According to rSCAN, RuW2N3 (Cm) (on the lattice of TiW2N3) has a density of states within about 0.2 eV of the Fermi level of 0.426 states/eV per atom. According to LDA, Hf2ScN (P63/mmc) has a density of states within about 0.2 eV of the Fermi level of 1.037 states/eV per atom. According to r2SCAN, Zr4CN3 (Amm2) (on the lattice of Nb4CN3) has a density of states within about 0.2 eV of the Fermi level of 0.545 states/eV per atom. At the r²SCAN+SOC level, Si5CGe4 (I-4m2) shows a density of states within about 0.2 eV of the Fermi level of 0.028 states/eV per atom. According to AM05, Ag4Al (Immm) (at 10 GPa) has a density of states within about 0.2 eV of the Fermi level of 0.234 states/eV per atom. At the rSCAN level, Mn2GaC (P63/mmc) (in the Mo2GaC lattice) shows a density of states within about 0.2 eV of the Fermi level of 0.421 states/eV per atom, a spin polarisation near the Fermi level of 5.18 % and a largest spin moment on one atom of 2.986 μB. In experiments on Mn2GaC (P63/mmc), the ordered moment is 1.51 μB (film, 150 nm, for Mn, 300 K, neutron diffraction). According to HISS, V4In2CO (P-3m1) has a density of states within about 0.2 eV of the Fermi level of 0.446 states/eV per atom. At the rMS-RPBEl level, TaAuCuZn (F-43m) (in the HfAuCuZn lattice) shows a density of states within about 0.2 eV of the Fermi level of 0.447 states/eV per atom and a mean Fermi velocity of 4.657 10⁵ m/s. At the optB88-vdW level, NaAlSi (P-6m2) shows a density of states within about 0.2 eV of the Fermi level of 0.250 states/eV per atom and a mean Fermi velocity of 5.242 10⁵ m/s. According to r²SCAN+rVV10, D019 Fe3Sn (+1% [1-100] uniaxial strain) has a density of states within about 0.2 eV of the Fermi level of 0.542 states/eV per atom, a spin polarisation near the Fermi level of -32.24 %, a largest spin moment on one atom of 2.782 μB, an energy relative to the unstrained cell of 0.726 meV/atom and a uniaxial stress, positive in tension of 1.560 GPa. In experiments on unstrained Fe3Sn (P63/mmc), the ordered moment is 2.27 μB (single crystal, for Fe, 2 K, SQUID saturation magnetisation per Fe). At the HSE06 level, NbWTa2Si4 (Pmm2) shows a density of states within about 0.2 eV of the Fermi level of 0.341 states/eV per atom. According to PBEsol, CaTaIr2Al (I-4m2) has a density of states within about 0.2 eV of the Fermi level of 0.650 states/eV per atom, a shear modulus (Hill average) of 39.58 GPa, a Young's modulus (Hill average) of 109.1 GPa, an elastic constant C11 of 177.5 GPa, an elastic constant C12 of 125.2 GPa and an elastic constant C13 of 126.3 GPa. According to r2SCAN, NbW (Cmmm) (at 7.5 GPa) has a density of states within about 0.2 eV of the Fermi level of 0.601 states/eV per atom, a mean Fermi velocity of 7.728 10⁵ m/s, a Drude plasma energy (mean over directions) of 8.319 eV and a resistivity times mean free path, ρλ (mean over directions) of 6.678 10⁻¹⁶ Ω m². At the PBEsol+SOC level, La3CAs (Pm-3m) shows a density of states within about 0.2 eV of the Fermi level of 0.742 states/eV per atom. According to r2SCAN, indium (I4/mmm) (+1.6% [110] uniaxial strain) has a density of states within about 0.2 eV of the Fermi level of 0.404 states/eV per atom, a mean Fermi velocity of 16.49 10⁵ m/s, a Drude plasma energy (mean over directions) of 10.53 eV, a resistivity times mean free path, ρλ (mean over directions) of 7.590 10⁻¹⁶ Ω m², an energy relative to the unstrained cell of 1.117 meV/atom and a uniaxial stress, positive in tension of 0.688 GPa. In the lab, unstrained In (I4/mmm) shows a plasma energy of 10.9 eV (unrestricted Drude plus two-Lorentz fit). According to r²SCAN+SOC, In3Sc2Au2Zn (P-4m2) (on the lattice of Mg3Sc2Au2Zn) has a density of states within about 0.2 eV of the Fermi level of 0.433 states/eV per atom.